DFT results

YSc2Ga3N6 (yttrium scandium gallium nitride) (P3m1, #156), under 9 GPa
functional: GGA-PBEsol
lattice constant a: 3.110 Å
lattice constant c: 14.88 Å
density: 6.289 g/cm³
mean distance to the nearest neighbour: 2.161 Å
shortest distance from Sc to its first shell of neighbours: 2.182 Å
longest distance from Sc to its first shell of neighbours: 2.210 Å

Heusler GeNi2Zn
functional: r²SCAN
formation energy: -0.22 eV per atom

Li2FeTe2 (P-4m2), +1% biaxial strain in the (001) plane
functional: GGA-PBEsol
remark: not the ground state
volume: 24.7 Å³ per atom

SnNbMoSe6 (tin niobium molybdenum selenide) (P3m1, #156), under 8 GPa
functional: vdW-DF-cx
density of states within about 0.2 eV of the Fermi level: 0.390 states/eV per atom

EuSeSrTe (R3m, #160)
functional: MACE-MPA-0 (machine-learned potential)
remark: without LO-TO splitting
highest zone-center phonon: 133 cm⁻¹

CSi9 (Cm, #8), same cell size and shape as Ge9C
functional: GGA-PBEsol
remark: doubtful
density of states within about 0.2 eV of the Fermi level: 0.032 states/eV per atom

Ni7Al2Ge2 (nickel aluminum germanide) (P-6m2, #187), (0001)-plane biaxial strain: -1.5%
functional: GGA-PBE
density of states within about 0.4 eV of the Fermi level: 0.500 states/eV per atom

MgCdZn2O4 (magnesium cadmium zinc oxide) (P3m1, #156)
functional: GGA-PBEsol
electron effective mass: 0.16 electron masses

purple plague (AuAl2), -1.5% [001] uniaxial strain
functional: GGA-PBE
volume: 18.5 Å³ per atom
observed: unstrained AuAl2 (Fm-3m): volume = 18.00 Å³/atom (diffraction)

MoSeTe, sheet, +2.4% biaxial strain in its plane
functional: HSE06@PBE
calculated smallest direct gap: 1.440 eV

Ca2ZrTiO6 (calcium zirconium titanium oxide) (P4mm, #99)
functional: GGA-PBEsol
elastic constant C33: 98.40 GPa
elastic constant C44: 21.61 GPa
Poisson's ratio (Hill average): 0.340
longitudinal speed of sound in a polycrystal: 6.325 km/s
transverse speed of sound in a polycrystal: 3.116 km/s
elastic Debye temperature: 442.7 K

pyrargyrite (silver thioantimonite) (R3c, #161), under 2 GPa
functional: GGA-PBEsol
electron effective mass: 0.39 electron masses

GdYPt2Pb2 intermetallic (R3m, #160)
functional: GGA-PBEsol
magnetic moment: 1.24 μB per atom

wurtzite-derived magnesium germanium nitride, (001)-plane biaxial strain: -3%
functional: LDA
lattice constant a: 5.296 Å
lattice constant b: 6.368 Å
lattice constant c: 5.234 Å
density: 4.702 g/cm³
mean distance to the nearest neighbour: 1.875 Å
shortest distance from N to its first shell of neighbours: 1.827 Å
observed: MgGeN2 (wurtzite-derived orthorhombic, Pna21): a = 5.494, b = 6.611, c = 5.166 Å (powder, on the paper's own axes); unstrained MgGeN2 (Pna21): density = 4.41 g/cm³ (X-ray density, X-ray powder diffraction)

CGe7 (R3, #146)
functional: LDA
volume: 17.8 Å³ per atom

Ho3GdIr14C6 (holmium gadolinium iridium carbide) (P6/mmm, #191)
functional: PBE+U
lattice constant a: 5.396 Å
lattice constant c: 13.64 Å